Computed values

Within PBE0@PBE, chalcopyrite AlAgSe2 (biaxially strained by -1.5% in the (100) plane) is found to have a computed band-gap energy of 2.82 eV. When unstrained AlAgSe2 (I-42d) is measured, the band gap is 2.55 eV.

Within HSE06@PBE, orthorhombic HgAsNI2 (space group Amm2) (at a pressure of 6 GPa) is found to have a computed band-gap energy of 1.40 eV.

AlSb (space group F-43m) (at 4.5 GPa) was studied in GW (G0W0@PBE), where its computed band-gap energy equals 1.58 eV. In the lab, AlSb (F-43m) at ambient pressure shows a band gap of 1.6 eV (300 K).

Within GGA-PBEsol, KZn4SbO3 (space group P-6m2) is found to have a computed band-gap energy of 0.00 eV.

Within r2SCANh, tetragonal ordered Mg0.6Zn0.4Se (space group I4/mmm) is found to have a computed band-gap energy of 0.97 eV.

Within HSE03, 2H graphite (C) (biaxially strained by +3% in the (0001) plane) is found to have a computed band-gap energy of 0.00 eV. Experiment gives unstrained C (graphite, P63/mmc) a band gap of 0.0 eV (0 K).

Within HSE, a 2D form of GaLiTe2 (constrained to the InGaTe2 lattice) is found to have a computed band-gap energy of 0.00 eV.

Within GGA-PBEsol, monoclinic SnSrAg2S4 (space group C2/m) is found to have a computed band-gap energy of 0.00 eV.

Within GFN1-xTB (tight binding), a 2D form of ordered W0.5Mo0.5S2 (biaxial in-plane strain ε = -0.5%) is found to have a computed band-gap energy of 1.80 eV.

rhombohedral Nb3CN (space group R3m) (constrained to the Zr3CN lattice) was studied in GGA-PBEsol, where its computed band-gap energy equals 0.00 eV.

cubic NbHf3C4 (space group Pm-3m) (constrained to the Ta3NbC4 lattice) was studied in r²SCAN, where its computed band-gap energy equals 0.00 eV.

Cu2SbCl (space group P3m1) was studied in DFT-LDA, where its computed band-gap energy equals 0.00 eV.